Calculated properties

Q: What does PBEsol give for Al1 In1 O6 Sc1 Y1 in No. 146?
A: The electron band mass is 0.44 m_e.

Experimentally, SnO (P4/nmm) has an optical gap of 4.2 eV (nanostructure, 1 layer, electron energy-loss onset).
Task: estimate the r2SCAN+D3(BJ) result for a 2D form of tetragonal SnO (number of layers: 4).
Answer: computed band gap Eg 0.41 eV

Task: estimate the r2SCAN result for a neutral Al-on-Cd antisite in MgSc4CdAl2 in R-3m (32-atom cell).
Answer: D(E) averaged from about 0.4 eV below to about 0.4 eV above EF 0.622 states/eV per atom

Task: estimate the PBE result for the (11-20) surface of Mg2AsI in R3m (4.4 Å film).
Answer: computed direct band gap 2.148 eV

Q: What does rSCAN give for the (111) surface of vacancy-ordered double perovskite Rb₂SnBr₆ in No. 225 (slab thickness = 18.4 Å)?
A: The electron affinity is 4.90 eV.

Q: What does PBE give for Al substituting for Zn in ZnSb2O4 in P42/mbc (1 in 4) (remark: doubtful)?
A: The total spin moment ms of the cell is 0.158 μ_B and the largest on-site spin moment is 0.003 μ_B.

Task: estimate the PET-OMAD-S (machine-learned potential) result for TaNb5N6 in P-62m.
Answer: bulk modulus B0 298 GPa

Task: estimate the LDA result for the (001) surface of ordered NiGe₀.₅Si₀.₅ in No. 11 (slab thickness = 17.0 Å) (remark: doubtful: it includes the strain energy of another functional's geometry).
Answer: specific surface energy 1.85 J m-2